When VRbF6 (R-3m) is calculated with r2SCAN+rVV10, the V/N is 14.9 Å3/atom.

When CoScSi (Pnma) is calculated with PBE, the density is 4.99 g/cm^3, the energy relative to competing phases is -66 meV/atom, the cohesion energy is 5.41 eV per atom and the Fermi-level density of states is 0.50 per eV per atom.

When K2CsBO3 (Pmmn) is calculated with r²SCAN, the V/N is 18.3 Å3/atom.

We ran PBEsol on MgCuTlSe2 (Cccm) and found that its density is 6.57 g/cm^3.

When CoSrTe2O6 (P21) is calculated with PET-OMat, harmonic, on a structure that the potential relaxed and DFT didn't, the frequency of the softest zone-centre optic mode with a machine-learning interatomic potential (negative when imaginary) is 67 cm^-1, the highest zone-centre mode wavenumber from an ML force field neglecting LO/TO splitting is 703 cm^-1, the MLIP-predicted frequency of the softest cell-doubling mode (negative for an unstable mode) is 24 cm^-1, the imaginary soft-mode frequency from an ML potential (most negative value, 0 if none) is 0 cm^-1, the maximum phonon frequency (machine-learning potential) is 714 cm^-1 and the mean phonon frequency ⟨ω⟩ (MLIP) is 288 cm^-1.

When Ca2PF (Pmmn) is calculated with r²SCAN (remark: or more), the mh* along the heaviest direction is 50 m_e.

We ran PBE on CuTiSi (Pnma) and found that its formation energy is -0.55 eV per atom.

When hexagonal perovskite MgRbH3 (P63/mmc) is calculated with DD-RSH-CAM with spin-orbit coupling, the calculated electronic band gap is 5.02 eV.

Experiment gives CrInO3 (Pnma) an ordered moment of 2.5 μB (for Cr, 1.5 K, neutron powder diffraction). We ran r2SCAN+U on CrInO3 (Pnma) and found that its largest atom-resolved magnetic moment is 2.41 μ_B, its net magnetization is 0.00 T and its energy of the lowest non-ferromagnetic order relative to the ferromagnetic state is -17 meV per magnetic atom.

We ran r²SCAN on Fe2PrSi2 (I4/mmm) and found that its bulk modulus K is 117 GPa.

When grossular garnet Al2Ca3Si3O12 is calculated with an optimally tuned hybrid, the calculated electronic band gap is 8.75 eV.

We ran a study of an altermagnet's splitting in HSE06 (with r2SCAN+U's k-mesh correction) on Fe2NiO2F4 (P42/mnm) and found that its average altermagnetic spin splitting (HSE06) is 0.112 eV.